Simulation summary

Task: estimate the rSCAN result for Na3NbO8 (No. 121).
Answer: calculated smallest direct gap 3.234 eV

Q: What does DFT-LDA give for Au2WS4 (No. 111) (+3% uniaxial strain along [110])?
A: The calculated smallest direct gap is 0.914 eV.

Q: What does SCAN give for gallium nitride (+1.5% biaxial strain in the (11-20) plane)?
A: The calculated smallest direct gap is 1.954 eV.
In experiments on unstrained GaN (P63mc), the band gap is 3.34 eV.

Q: What does PBE0@PBE give for Cd2SeTe (No. 156)?
A: The calculated smallest direct gap is 1.662 eV.

Q: What does GGA-PBEsol give for zirconium germanate (No. 115) (on the lattice of ZrTiO4)?
A: The calculated smallest direct gap is 0.722 eV.

Q: What does LAK give for ZrTi3O8 (No. 1) (+1% biaxial strain in the (001) plane)?
A: The calculated smallest direct gap is 3.196 eV.

Task: estimate the HSE06@PBE result for NaAuC2N2 (No. 148) (+1% biaxial strain in the (0001) plane).
Answer: calculated smallest direct gap 2.186 eV

Q: What does HSE06@PBE give for ZnInGaTe4 (No. 5) (+3% biaxial strain in the (001) plane, other dimensions held)?
A: The calculated smallest direct gap is 1.361 eV.

Task: estimate the HSEsol result for SnHfO4 (Cmmm).
Answer: calculated smallest direct gap 3.963 eV

Task: estimate the GW (G0W0@PBE) result for ferroelectric sodium nitrite.
Answer: calculated smallest direct gap 6.739 eV
Experiment gives it an optical gap of 3.14 eV (293 K).

Q: What does GFN1-xTB (tight binding) give for WMoSe4 (No. 59) (+1% uniaxial strain along [010], other dimensions held)?
A: The calculated smallest direct gap is 1.409 eV.
As measured, unstrained WMoSe4 (alloy, P63/mmc) has a smallest direct gap of 1.56 eV (optical absorption at room temperature).

Q: What does HSEsol give for an isolated sheet of CaHgCl4?
A: The calculated smallest direct gap is 3.978 eV.

Task: estimate the GW (G0W0@LDA) result for rock-salt RbCl (Fm-3m).
Answer: calculated smallest direct gap 7.707 eV
As measured, it has a band gap of 8.2 eV (NaCl type).

Task: estimate the PBE0@PBE result for sodium hydroxide (No. 160).
Answer: calculated smallest direct gap 5.975 eV

Q: What does PBE0 give for iron trigallide (No. 136) (+2.4% biaxial strain in the (001) plane)?
A: The calculated smallest direct gap is 1.969 eV.

Q: What does rev-vdW-DF2 give for WMo2O6 (No. 156)?
A: The calculated smallest direct gap is 1.272 eV.